[GGA-PBEsol] GaAlP2 in P-4m2, neutral Ga antisite on the P site, calculated in a cell of 32 atoms: mean outward shift of the defect site's first shell of neighbours = 0.080 Å, largest shift of a host atom = 0.121 Å
[GGA-PBEsol] TiAuCu2 (110) surface in P4/mmm, slab thickness = 4.5 Å: density of states within about 0.2 eV of the Fermi level = 0.952 states/eV per atom, spin polarisation near the Fermi level = 16.84 %, largest spin moment on one atom = 0.208 μB
[PBE+D3(BJ)] Mo2S2SeTe in Pm, free-standing 2D crystal, 2 ML: cleavage energy = 0.59 J/m²
[GGA-PBE] fluorite CdF2 (110) surface in Fm-3m, slab thickness = 3.9 Å: surface energy = 0.41 J/m²
[GGA-PBEsol] Cs4LiAgV2O8 in Cm: density = 4.709 g/cm³, mean distance to the nearest neighbour = 2.085 Å, lattice constant a = 12.37 Å, lattice constant b = 6.010 Å, lattice constant c = 8.316 Å, β of the conventional cell = 90.10 °
[LDA+SOC] rock-salt NaBr (001) surface, slab thickness = 6.0 Å: ionization energy = 6.58 eV
[GGA-PBE] Na3VO4 in I-42m, (100) surface, 12.5 Å film: electron affinity = 3.02 eV
[GGA-PBEsol] cubic Mo4GaS8 (001) surface, slab thickness = 4.8 Å: mean distance to the nearest neighbour = 2.300 Å, distance between the film's outermost nuclei = 2.802 Å, shortest distance between two atoms = 2.295 Å
[r²SCAN] PtPd3Ge2Si2 in Pm: lattice constant a = 5.674 Å, lattice constant b = 3.570 Å, lattice constant c = 6.152 Å, β of the conventional cell = 90.19 °
[LDA] Li4Mg2Ag8ZnCd in P2/m: density of states within about 0.4 eV of the Fermi level = 0.307 states/eV per atom
[GGA-PBE] Sn2GeTe3Se3, sheet: mean distance to the nearest neighbour = 2.742 Å, height between the outermost atoms = 3.684 Å, lattice constant a = 3.846 Å, lattice constant b = 20.56 Å, mean distance from Se to its 3 nearest neighbours = 2.708 Å, mean distance from Te to its 3 nearest neighbours = 2.917 Å
[GGA-PBEsol] 3C-SiC (110) surface, H-terminated 12.3 Å slab: surface energy relative to the bulk and H2 molecules = -0.042 J/m²
[r²SCAN] Co2NiSi6 (100) surface in I4/mmm, slab thickness = 7.5 Å: work function = 5.12 eV
[LDA] WReS4 in Cm, sheet, 1 layer: density of states within about 0.2 eV of the Fermi level = 0.486 states/eV per atom
[LDA] B2 CoFe (110) surface, slab thickness = 7.9 Å: work function = 4.97 eV
[HSE06@PBE] hexagonal LiIO3: calculated widest gap near the Fermi level = 4.981 eV, calculated gap between filled and empty levels = 4.981 eV; vs observed: band gap 4.0 eV (room-temperature experimental gap)
[PET-OMat-S (machine-learned potential)] YNi2P2 in I4/mmm, (100) surface, 5.7 Å film: surface energy = 1.40 J/m²
[GGA-PBE] alpha-Fe (001) surface, slab thickness = 12.7 Å: work function = 3.88 eV; vs observed: work function 4.67 eV ((001) face)
[GGA-PBEsol] MnS in R-3m: calculated widest gap near the Fermi level = 0.351 eV, calculated gap between filled and empty levels = 0.351 eV
[r²SCAN] In3Ga4P5As2 in Cm: lattice constant a = 17.62 Å, lattice constant b = 4.024 Å, lattice constant c = 9.876 Å
[WC] InAlBAs3 (11-20) surface in P3m1, slab thickness = 5.9 Å: calculated smallest direct gap = 0.503 eV
[LDA] MoIr3 in Pm-3m: density of states within about 0.4 eV of the Fermi level = 0.774 states/eV per atom
[LDA (VWN)] ScSbSeTe2 in R3m, free-standing 2D crystal, 2 ML (remark: doubtful): density of states within about 0.2 eV of the Fermi level = 0.211 states/eV per atom
[GGA-PBEsol] hexagonal-diamond Ge (10-10) surface in P63/mmc, H-terminated 3.5 Å slab: calculated band gap = 1.41 eV